DFT results

Calculations on Mo2W5 (R-3m) with HISS yield a calculated band gap of 0.00 eV.
Calculations on β-BBO (BBO) (ε_[0001] = -1%, uniaxial) with r²SCAN yield a calculated band gap of 5.50 eV. As measured, unstrained BaB2O4 (R3c) has an optical gap of 6.43 eV.
With M06-SX, we obtain for alpha-Fe2O3 (R-3c) a calculated band gap of 3.17 eV. In experiments on it, the band gap is 2.2 eV (hematite).
Calculations on Sn3Mg5 (P4/mmm, tetragonal) (in the unit cell of Cd5Sn3) with HSEsol yield a calculated band gap of 0.00 eV.
With HSE06, we obtain for SiO2 (silica) (P2_1/c, monoclinic) ((100) plane strained biaxially by -0.75%) a calculated band gap of 7.42 eV. In experiments on unstrained SiO2 (phase not stated), the band gap is 9.0 eV (indirect).
Calculations on NbS2 (niobium disulfide) (P6_3/mmc, hexagonal) (ε_[11-20] = -3%, uniaxial) with HSE06+D3(BJ) yield a calculated band gap of 0.00 eV. Measurements on unstrained NbS2 (phase not stated) find a band gap of 0 eV (a metal, no gap).
Calculations on ScSiIO6 (P312, trigonal) with r²SCAN (remark: doubtful: two programs disagree under PBEsol) yield a calculated band gap of 1.74 eV.
Calculations on delta-GaSe (P63mc) (+4.5% shear strain between [1-100] and [11-20]) with LDA yield a calculated band gap of 0.71 eV. Experiment gives GaSe (P63mc) a band gap of 3.5 eV (film, 1 layer, 77 K, scanning tunnelling spectroscopy).
With HSE06, we obtain for TiS2 (titanium disulfide) (R-3m, rhombohedral) a calculated band gap of 0.65 eV. In experiments on TiS2 (P-3m1), the band gap is 0.3 eV (give or take 0.1, an indirect gap, at an unstated temperature, by angle-resolved photoemission, on a nearly stoichiometric sample).
With PBEsol, we obtain for Pd3ZrGe4 (Pm, monoclinic) a calculated band gap of 0.00 eV.
Calculations on GaSiO3 (P-31m, trigonal) (strained +2.25% in shear between [1-100] and [0001]) with HSE06 yield a calculated band gap of 5.39 eV.
Calculations on CoHgC4N4Se4 (I-4, tetragonal) ((001) plane strained biaxially by +0.8%) with LDA yield a calculated band gap of 0.67 eV.
With HSE06, we obtain for Pb2ZnHgTe4 (P2/m) (at 4.5 GPa) a calculated band gap of 0.00 eV.
With HSE06, we obtain for Ga4CdP4S (R3m, rhombohedral) ((10-10) plane strained biaxially by +0.75%) a calculated band gap of 2.29 eV.
Calculations on beta-InSe (P63/mmc) (+1.2% shear strain between [1-100] and [11-20]) with GLLB-SC yield a calculated band gap of 1.17 eV. Experiment gives unstrained InSe (P63/mmc) a band gap of 1.27 eV (300 K, optical absorption).
With PBEsol, we obtain for Y4Ir7Pb6 (Im-3m) (+0.5% uniaxial strain along [001]) a calculated band gap of 0.00 eV.